Calculated properties

| formula | space group | case | lab value | functional | remark | result |
|---|---|---|---|---|---|---|
| NbTi<sub>3</sub>O<sub>8</sub> | C2/m | +2.4% biaxial (100) strain at constant perpendicular cell length | - | BLYP | doubtful: the average over energy may be far from the value at the Fermi level itself, and can even change the other way | density of states within about 0.4 eV of the Fermi level 0.381 states/eV per atom |
| CrNbO<sub>4</sub> | I4<sub>1</sub>md | - | - | PBE+U | - | largest spin moment on one atom 2.930 μB |
| Ca<sub>2</sub>TiCrO<sub>6</sub> | I4/mmm | - | - | PBE+U | - | volume 11.4 Å³ per atom |
| HfWCo2 | P4/mmm | - | - | PBEsol | - | energy of formation -0.06 eV per atom |
| YSc<sub>4</sub>In<sub>2</sub>N<sub>7</sub> | Cm | +3.6% uniaxial deformation along [010], cell otherwise fixed | - | PBEsol | - | mean electron mass 0.39 electron masses |
| ZnTe | F-43m | under biaxial strain of -1.5% in the (001) plane | - | LAK | - | energy relative to the unstrained cell 2.452 meV/atom; mean in-plane stress, positive in tension -1.000 GPa |
| stannite-type Cu<sub>2</sub>CdSiTe<sub>4</sub> | - | under 8 GPa | - | HSE06 | - | calculated smallest direct gap 1.557 eV |
| InGaAlP<sub>3</sub> | P3m1 | - | - | r2SCAN | - | volume 22.1 Å³ per atom |
| Sr<sub>6</sub>CN<sub>2</sub>Te | P4/mmm | under 1.5 GPa | - | PBE | - | volume 25.9 Å³ per atom |
| ordered Hg<sub>0.25</sub>Zn<sub>0.75</sub>Se | Cm | - | - | PBEsol | - | calculated smallest direct gap 0.495 eV |
| ordered Si<sub>0.5</sub>Ge<sub>2.5</sub>N<sub>4</sub> | Pm | +0.8% strain applied along the [010] axis | - | PBE | - | volume 12.4 Å³ per atom |
| CdHgSTe | P3m1 | +0.5% strain applied along the [0001] axis | - | PBE | - | energy relative to the unstrained cell 0.105 meV/atom; uniaxial stress, positive in tension 0.273 GPa |
| brookite TiO<sub>2</sub> | - | under biaxial strain of -1.5% in the (001) plane | unstrained TiO2 (Pbca): volume 10.72 Å³/atom (diffraction) | PBE | - | volume 10.8 Å³ per atom |
| BiGaPAs | P3m1 | - | - | PBEsol | - | density 5.921 g/cm³; mean distance to the nearest neighbour 2.509 Å; lattice constant a 3.915 Å; lattice constant c 8.124 Å; mean distance from the Bi site to its 4 nearest neighbours 2.896 Å |
| WGe<sub>2</sub> | I4/mmm | under biaxial strain of +1% in the (100) plane | - | CHGNet 0.3.0 (machine-learned potential) | - | energy relative to the unstrained cell 1.586 meV/atom; mean in-plane stress, positive in tension 1.395 GPa |
| zinc-blende AlAs | - | -3% strain applied along the [111] axis | unstrained AlAs (zincblende, F-43m): smallest direct gap 3.1 eV (low temperature) | GW (G0W0@PBE) | - | calculated smallest direct gap 2.377 eV |
| Li2CrFeO4 | I-4m2 | - | - | PBE | doubtful | density of states within about 0.2 eV of the Fermi level 0.575 states/eV per atom |
| PbGeSi<sub>4</sub>N<sub>8</sub> | I-4 | - | - | GFN1-xTB (tight binding) | - | volume 11.6 Å³ per atom |
| SnGe | I-4m2 | +1% biaxial strain in the (110) plane, other dimensions held | - | LDA | - | density of states within about 0.2 eV of the Fermi level 0.421 states/eV per atom; mean Fermi velocity 12.74 10⁵ m/s; energy relative to the unstrained cell 2.252 meV/atom; mean in-plane stress, positive in tension 1.529 GPa |
| Hg<sub>2</sub>ZnS<sub>2</sub>Se | P3m1 | -1% strain applied along the [1-100] axis | - | Stillinger-Weber (force field) | - | volume 24.1 Å³ per atom |
| GaP | R-3m | under 8 GPa | GaP (zincblende, F-43m) at ambient pressure: electron mass 0.35 m_e | PBE | - | mean electron mass 0.27 electron masses |
| HfSi<sub>4</sub>C<sub>5</sub> | Cm | - | - | GFN1-xTB (tight binding) | doubtful | hole mass (harmonic mean over directions) 3.599 m_e |
| ordered Sn<sub>0.0625</sub>Ge<sub>0.3125</sub>Si<sub>0.625</sub> | P1 | -1.2% strain applied along the [010] axis | - | PBE | doubtful: the k-points may have missed a band edge, or a crossing of bands | calculated band gap 0.39 eV |
| ordered Ta<sub>1.5</sub>Nb<sub>0.5</sub>O<sub>5</sub> | Pm | - | - | PBEsol | - | lattice constant a 3.879 Å; lattice constant b 3.840 Å; lattice constant c 12.98 Å; density 6.833 g/cm³; mean distance to the nearest neighbour 1.906 Å; β of the conventional cell 90.11 ° |
| WMoS<sub>3</sub>Se | P3m1 | under biaxial strain of -1.5% in the (0001) plane | - | PBE+D3(BJ) | - | static permittivity 12.8 |
| PtTe | P4<sub>2</sub>/mmc | - | PtTe (P63/mmc): volume 19.93 Å³/atom (diffraction) | PBEsol | - | volume 26.2 Å³ per atom |
| MnFe<sub>2</sub>CoPd<sub>8</sub> | Pmm2 | - | - | MACE-MPA-0 (machine-learned potential) | - | lowest optical phonon at the zone centre (negative if imaginary) 76.29 cm⁻¹ |
| KLaTi2O6 | Amm2 | - | - | PBE | - | volume 12.3 Å³ per atom |
| Nb3Mo3C4 | P4mm | -0.8% biaxial strain in the (001) plane | - | r2SCAN | - | density of states within about 0.2 eV of the Fermi level 0.474 states/eV per atom; energy relative to the unstrained cell 3.078 meV/atom; mean in-plane stress, positive in tension -4.785 GPa |
| PdPtSi<sub>2</sub> | P2<sub>1</sub>/m | - | - | MACE-MPA-0 (machine-learned potential) | - | volume 15.0 Å³ per atom |
| TaWS<sub>2</sub>Se<sub>2</sub> | P3m1 | - | - | PBE+D3(BJ) | - | lattice constant a 3.290 Å; lattice constant c 12.35 Å; density 8.417 g/cm³; mean distance to the nearest neighbour 2.480 Å; shortest distance from Se to its first shell of neighbours 2.546 Å; longest distance from Se to its first shell of neighbours 2.581 Å |
| Ga<sub>3</sub>AlN<sub>2</sub>As<sub>2</sub> | Cm | - | - | PBEsol | - | volume 16.6 Å³ per atom |